Simulation summary

Formula; Space group; System; Method; Remark; ω_max(Γ) [cm-1]; measured
SiGe; P63mc; -; PET-OMat-S (machine-learned potential); without LO-TO splitting; 398; Si0.5Ge0.5 (diamond-type random alloy, Fd-3m): highest zone-centre phonon = 490 cm⁻¹ (film, 300 K, Raman scattering)
SnPt2S4Se2; P3m1; -; rVV10; without LO-TO splitting; 312; -
tetragonal barium zinc tungstate (Ba2ZnWO6); I4/mmm; with the lattice vectors of Sr2ZnWO6; DFT (PBEsol); without LO-TO splitting; 871; unstrained Ba2ZnWO6 (Fm-3m): highest zone-centre phonon = 822 cm⁻¹ (powder, Raman)
cubic FeNi7; Fm-3m; -; MACE-MPA-0 (machine-learned potential); without LO-TO splitting; 284; -